Crystal, Space group, Case, measured, Functional, Volume per atom [Å³/atom]
CaScSb2, "I4/mmm, tetragonal", biaxially strained by +1.2% in the (001) plane, -, DFT (PBEsol), 27
Ti3Zr3VBi2, "P-62m, hexagonal", -, -, PET-OMat-S (machine-learned potential), 21
MgHgSn2P4, I-4, -, -, DFT (r2SCAN), 25
CaCrBr6, "R-3, rhombohedral", -, -, r2SCAN+rVV10, 28
C5H7N11O6, "P-1, triclinic", P = 1 GPa, "C5H7N11O6 (P-1) at ambient pressure: volume = 9.97 Å³/atom (150 K, diffraction)", rVV10, 9
LuIn3C3, P63/mmc, -, -, hybrid DFT (HSE06), 16
Fr2AsOF5, "I4mm, tetragonal", P = 3 GPa, -, DFT (r2SCAN), 19
Cu2CrBr6, "R3, rhombohedral", -, -, rev-vdW-DF2, 25